r²SCAN predicts that Co4GaLiSe6 (space group #173) has a calculated density of 4.95 g/cm³, an E_hull (compound itself excluded from the hull) of 21 meV per atom and an atomization energy per atom of 3.74 eV atom⁻¹.
PBE gives lutetium pyrosilicate (space group #12) a V/N of 13 Å³ per atom. When it is measured, the volume is 12.51 Å³/atom (293 K, diffraction).
r2SCAN+rVV10 gives Cs5AgAs2 (space group R-3m) a magnetic moment per atom of 0.0 μ_B/atom.
r2SCAN+rVV10 gives AlF6H6LiO2 (space group #164) a V/N of 12 Å³ per atom.
r2SCAN+D4 predicts that BrHO3 (space group #9) has a V/N of 13 Å³ per atom.
r2SCAN+U predicts that Cr3O7Si2 (space group #164) has a magnetic moment per atom of 0.0 μ_B/atom.
r²SCAN gives ScW7 (space group #229) a V/N of 16 Å³ per atom.
PBEsol gives B4BaIr4 (space group #86) a V/N of 13 Å³ per atom.
r²SCAN gives CuLi3Mg3 (space group #160) a calculated density of 2.05 g/cm³, an atomization energy per atom of 1.99 eV atom⁻¹ and a total density of states (TDOS) at EF of 0.386 per eV per atom.
r²SCAN predicts that As2CuY2 (space group #194) has a V/N of 21 Å³ per atom.
r²SCAN gives AsFeMn2 (space group #63) a highest magnetic moment on any atom of 3.83 μ_B, a μ0M of 0.00 T, a spin polarization ratio at the Fermi energy (absolute value) of 0.0 % and a min(E_non-FM) − EFM of -97.5 meV per magnetic atom.
r2SCAN+U gives BaFe2LaO6 (space group #123) a formation energy from the elements of -2.5 eV atom⁻¹.
r²SCAN gives HNdO (space group #11) a formation energy from the elements of -2.3 eV atom⁻¹.
r²SCAN predicts that BaCu2H (space group #156) has a magnetic moment per atom of 0.0 μ_B/atom.
r2SCAN+rVV10 predicts that As3Mn2SbSr2 (space group #44) has a calculated density of 5.44 g/cm³, an E_hull (compound itself excluded from the hull) of -17 meV per atom and an atomization energy per atom of 3.77 eV atom⁻¹.
r2SCAN+rVV10 predicts that Cl3ISr2 (space group #160) has a calculated band gap Eg of 5.2 eV.